Task: estimate the r2SCAN+U, scaled to measurement result for Sr₂CaF₆ [Immm].
Answer: photoluminescence (PL) emission energy of divalent manganese from r2SCAN with a Hubbard U correction 2.37 eV

Q: What does r2SCAN+rVV10 give for Tl₂CdGeTe₄ [I-42m]?
A: The elongation of the equilibrium crystal shape is 1.67, the flatness of the equilibrium crystal habit is 1, the percentage of total facet area from the dominant form in the equilibrium morphology is 26 %, the average surface energy of the equilibrium crystal shape is 0.37 J m-2, the ΔEf (5 nm particle) is -0.234 eV atom⁻¹ and the particle sphericity from the Wulff construction is 0.94.

Q: What does DFT (r2SCAN) give for Ba3Ga4O9 [R-3m]?
A: The magnetic moment per atom is 0.00 μB per atom.

Task: estimate the DFT (r2SCAN) result for LuSi [Cmcm].
Answer: mean atomic volume 19.9 Å³/atom

Task: estimate the DFT (r2SCAN) result for a (11-22)-oriented La₅Pb₃ surface [P6₃/mcm].
Answer: work function φ 3.08 eV

Task: estimate the r2SCAN+rVV10 result for GeSe₂ [Fdd2].
Answer: mean atomic volume 29.1 Å³/atom

Q: What does r2SCAN+rVV10 give for CuBe [Pm-3m]?
A: The formation energy is -0.11 eV atom⁻¹.

Q: What does r2SCANh give for OsCd8Ge7P16 [I-4]?
A: The magnetic moment per atom is 0.00 μB per atom.

Q: What does r2SCAN+D4 give for GeAs₂Te₄ [R3m]?
A: The density is 6.11 g/cm³ and the energy relative to the most stable decomposition products is 24 meV atom⁻¹.
Experimentally, GeAs2Te4 (trigonal, R-3m) has a density of 6.26 g/cm³ (X-ray density).

Q: What does phonons at Γ and the response to a field (r2SCAN+rVV10) give for NiAs-type MgTe [P63/mmc] (temperature: 300, carriers: electrons, doping: 19)?
A: The static dielectric constant εs (AMSET input) is 17.6 and the effective polar optical phonon energy is 33 meV.

Q: What does PET-MAD give for a (11-21)-oriented ScFeGe surface [P-62m]?
A: The adsorption energy of intact CH₄ from a machine-learned potential, with geometries optimized by the same potential is -0.54 eV.

Q: What does r2SCAN+rVV10 give for Sr₃Lu₄O₉ [R3]?
A: The formation energy is -3.56 eV atom⁻¹.

Task: estimate the r2SCAN+rVV10 result for YBi₂Cu₂O₄Se₂ [I4/mmm].
Answer: mean atomic volume 16.6 Å³/atom
Experimentally, it has a volume of 16.58 Å³/atom (diffraction).

Q: What does DFT (r2SCAN) give for Sc₅Zr₅Ga₆ [Amm2]?
A: The G is 68 GPa and the tensile modulus is 166 GPa.

Task: estimate the r2SCAN, against HSE06's band edges result for a Mn-for-As substitution in MgAs₂ [I4₁22].
Answer: donor CTL below the CB minimum 0.58 eV, acceptor energy level EA measured from the top of the valence band 1.24 eV, depth of the defect's deepest level from the nearer band edge 0.58 eV, defect-related photoluminescence (PL) peak energy 0.60 eV and classical carrier capture barrier ΔEb 0.28 eV

Task: estimate the hybrid DFT (HSE06) result for CuTaO₃ [R-3c].
Answer: mean atomic volume 11.0 Å³/atom